Computed values

## hexagonal Na₂Te (sodium telluride) [P6₃/mmc, #194]
PBE+D4 results
average volume per atom: 27.3 Å³ per atom
expt.: Na2Te (Fm-3m): volume = 32.42 Å³/atom (diffraction)